crystal & space group & system & expt. & method & remark & result \\
\hline
CrP2O7 & P21 & - & - & r2SCAN+rVV10 & - & incompressibility 70 GPa \\
CuInGeTe4 & I-4 & - & - & r2SCAN+rVV10 & - & formation energy per atom -0.20 eV per atom \\
ZnMg$_{2}$S$_{3}$ & Cc & - & - & r2SCAN+rVV10 & - & cell volume per atom 21.4 Å³ per atom \\
BaZr(BO3)2 & R-3 & - & - & HSE06 & - & formation energy per atom -3.07 eV per atom \\
NdSb3Se6 & P21/m & Na on Sb's site & - & the study of a defect in HSE06 (with r2SCAN+rVV10's lattice and size correction) & 4f levels left out & HSE06 acceptor ionisation energy of the defect, measured from the top of the valence band 0.08 eV; ionisation energy of the defect's deepest level with respect to the nearer band edge (HSE06) 0.08 eV \\
WSr$_{2}$O$_{5}$ & Pnma & (001) surface plane & - & r2SCAN & - & E$_{surf}$ 0.70 J/m^2 \\
Ga$_{2}$Ta & Cmcm & (151) surface plane & - & r2SCAN & - & E$_{surf}$ 1.73 J/m^2 \\
ordered Hg$_{0.25}$Cd$_{0.75}$Te & P$\bar{4}$3m & (331) surface plane & - & r2SCAN+rVV10 & - & E$_{surf}$ 0.42 J/m^2 \\
PbBa$_{4}$O$_{6}$ & R$\bar{3}$c & - & - & r2SCAN & - & calculated band gap E$_{g}$ 2.30 eV \\
Ni6PtSb & Fm-3m & - & - & r2SCAN & - & crystal density 11.29 g/cc; E$_{hull}$ (compound itself excluded from the hull) 48 meV per atom; cohesive energy 4.57 eV per atom; electronic DOS g(E$_{F}$) 0.76 per eV per atom \\
NiVB & Pnma & - & - & PBEsol & - & crystal density 7.16 g/cc; E$_{hull}$ (compound itself excluded from the hull) 34 meV per atom; electronic DOS g(E$_{F}$) 0.23 per eV per atom \\
Ca2Au5Zn5 & Pmmm & (011) surface & - & r2SCAN & - & E$_{surf}$ 0.95 J/m^2 \\
GaTi$_{8}$C$_{4}$ & I4/m & fluorine interstitial defect & - & r2SCAN & - & interstitial fluorine binding energy 3.54 eV; volume change on inserting one F atom 6.7 Å3; net spin moment change of the simulation cell after inserting one fluorine atom 0.00 μ_B \\
UIr2 & Fd-3m & - & volume 17.64 Å³/atom (diffraction) & r2SCAN & - & cell volume per atom 17.8 Å³ per atom \\
cadmium diphosphide & Pna2$_{1}$ & (100) surface plane & - & r2SCAN+rVV10 & - & semilocal EA 3.24 eV; semilocal IP 4.83 eV \\
natisite-type lithium vanadyl silicate & - & - & volume 9.98 Å³/atom (293 K, diffraction) & r2SCAN & - & cell volume per atom 9.9 Å³ per atom \\
GaPt$_{3}$Y$_{4}$ & Pmm2 & (001) surface plane & - & RPA, on RPBE's structures & - & E$_{ads}$(H) from the RPA -0.46 eV; ΔE$_{ads}$ of CO at the RPA level -0.78 eV; RPA adsorption energy of H relative to that of CO 0.33 eV \\
calcium orthogermanate & Fd$\bar{3}$m & - & - & HSE06 & - & calculated lowest direct bandgap 4.16 eV; calculated band-gap energy (incl. SOC) 4.15 eV \\
barium bismuthate & Pm$\bar{3}$m & (100) surface plane & - & r2SCAN+rVV10 & - & E$_{surf}$ 0.85 J/m^2 \\
Ag3VO4 & C2/c & - & - & HSE06 & - & calculated band gap E$_{g}$ 1.98 eV \\
jacobsite (manganese ferrite) & - & - & ordered moment 4.6 μB (spinel, powder, for Mn, 4.2 K, mean over tetrahedral A site, about 81% Mn, rest Fe, neutron diffraction), saturation magnetisation 0.515 T (298 K) & HSE06 & - & maximum on-site magnetic moment 4.03 μ_B; μ$_{0M}$ 0.76 T; energy of the lowest non-ferromagnetic order relative to the ferromagnetic state -163 meV per magnetic atom \\
NiZrGe$_{2}$ & P4/nmm & (001) surface plane, spin-unpolarized & - & PBEsol & - & E$_{surf}$ 1.52 J/m^2 \\
RhCo$_{8}$Ge$_{8}$Te$_{7}$ & P1 & - & - & r2SCAN & - & crystal density 8.12 g/cc; E$_{hull}$ (compound itself excluded from the hull) 169 meV per atom; cohesive energy 3.77 eV per atom \\
Cu$_{3}$PbO$_{6}$ & C2/m & - & - & r2SCAN & - & incompressibility 73 GPa \\
Zn$_{2}$HgTe$_{3}$ & Cc & - & - & HSE06 with spin-orbit coupling where it matters, at 300 K & - & hole density-of-states effective mass (HSE06) 0.59 m_e \\
NiNaIO$_{6}$ & P312 & (11$\bar{2}$2) surface plane & - & band alignment (HSE06, as a correction to r2SCAN+U+rVV10) & - & E$_{CBM}$ − E$_{CBM}$(InP) for the most stable facet in HSE06 -1.29 eV; E$_{v}$(InP) − E$_{v}$ (HSE06, lowest-energy facet) 3.05 eV \\
Mo$_{13}$V$_{3}$ & Amm2 & - & - & r2SCAN & - & formation energy per atom -0.09 eV per atom \\
V$_{5}$Ge$_{3}$ & I4/mcm & (001) surface plane & - & r2SCAN+rVV10 & - & WF 4.08 eV \\
SnFeAg$_{2}$Se$_{4}$ & I$\bar{4}$ & - & - & r2SCAN & - & magnetization M 0.00 μB/atom \\
Be$_{2}$Pd & Fddd & - & - & r2SCAN & - & formation energy per atom -0.41 eV per atom \\
CuFeO$_{5}$P & Pnma & - & - & r2SCAN+U & - & formation energy per atom -1.87 eV per atom \\
tetragonal strontium nickel tungstate & - & - & - & r2SCAN+U & - & O vacancy formation energy E$_{vac}$ at the surface 4.46 eV \\